First-principles data

[r2SCAN+D3(BJ)-ATM] wurtzite zinc oxide, -1% strain applied along the [11̄00] axis: me* = 0.19 m₀; vs experiment: unstrained ZnO (wurtzite, P63mc): electron mass 0.28 m_e (isotropic)
[PBE] cubic PbCdZn₂ [No. 216]: calculated band gap = 0.00 eV
[PET-OMat-S (machine-learned potential)] C54 titanium disilicide [No. 70], under biaxial strain of +3% in the (001) plane, other dimensions fixed: E_strained − E_unstrained = 22.14 meV per atom, ⟨σ∥⟩ (tension positive) = 7.841 GPa
[r2SCAN+rVV10] rhombohedral antimony telluride (Sb₂Te₃) [No. 166]: V/N = 33.0 Å³ per atom; vs experiment: volume 31.97 Å³/atom (302 K, diffraction)
[PBE] tetragonal Hf₂ZrPb₃O₉ [No. 123] (remark: doubtful: it includes the strain energy of another functional's geometry): ΔHf = -2.45 eV atom⁻¹
[PET-OMAD-S (machine-learned potential)] WMo [Cmmm], +1.5% biaxial strain in the (010) plane, other dimensions held (remark: without LO-TO splitting): maximum zone-center phonon frequency (no LO-TO splitting) = 222 cm⁻¹
[PBE] As₄Se₃S₃, nanosheet, +2% uniaxial strain along the shortest lattice vector: me* = 0.92 m₀
[EAM (force field)] hcp platinum [No. 194], ε_biax = +1.5% in the (0001) plane: lowest q = 0 optical phonon frequency ν_opt (minus sign if imaginary) = 60.28 cm⁻¹
[r2SCAN] tetragonal Al₂AsSb [No. 123], under 1 GPa: change in cell volume = -1.289 %
[HSE06@PBE] trigonal ZnCdS₂ [No. 156]: calculated smallest valence-to-conduction band gap at the same k-point = 2.443 eV
[LDA] hexagonal HgGeN₂ [No. 187], same cell size and shape as HgSiN₂: calculated band gap = 0.00 eV
[PBEsol] double perovskite ReBa₂LiO₆: ΔHf = -2.45 eV atom⁻¹
[PET-OMat-S (machine-learned potential)] cubic palladium silicide (Pd₂Si) [No. 225]: ΔHf = -0.64 eV atom⁻¹; vs experiment: Pd2Si (P-62m): formation enthalpy -240 kJ/mol (298 K)
[vdW-DF-cx] AlBNSb [P-6m2] (remark: doubtful): density of electronic states g(E) within roughly 0.2 eV on either side of the Fermi level = 0.080 states/eV per atom
[RPBE+D3] KInP2S7 [C2], +3% biaxial strain in the (010) plane: harmonic average of the effective mass of holes over crystal directions = 1.290 m₀
[PBE+U] orthorhombic Co₄CaSrO₈ [No. 44]: ΔHf = -1.87 eV atom⁻¹
[EAM (force field)] tetragonal NiCo₄Fe₅ [No. 123]: lowest q = 0 optical phonon frequency ν_opt (minus sign if imaginary) = 88.09 cm⁻¹
[rev-vdW-DF2] rhombohedral GeSc₂S₂Te₂ [No. 160]: V/N = 26.3 Å³ per atom
[PBEsol] orthorhombic WTaCN [No. 25], ε_biax = +1% in the (001) plane: V/N = 10.7 Å³ per atom
[rev-vdW-DF2] hexagonal B₂NP [No. 187]: V/N = 12.4 Å³ per atom
[r2SCAN] rhombohedral Ga₂In₂NSb₃ [No. 160]: density of electronic states g(E) within roughly 0.2 eV on either side of the Fermi level = 0.202 states/eV per atom
[PBEsol] defect chalcopyrite HgGa2S4 [I-4], +2% uniaxial strain along [001], other dimensions held: me* = 0.18 m₀
[vdW-DF-cx] RhAgCuIn [Pmmm]: V/N = 15.5 Å³ per atom
[PBE+U] monoclinic CrTiLi₄O₆ [No. 5]: ΔHf = -2.62 eV atom⁻¹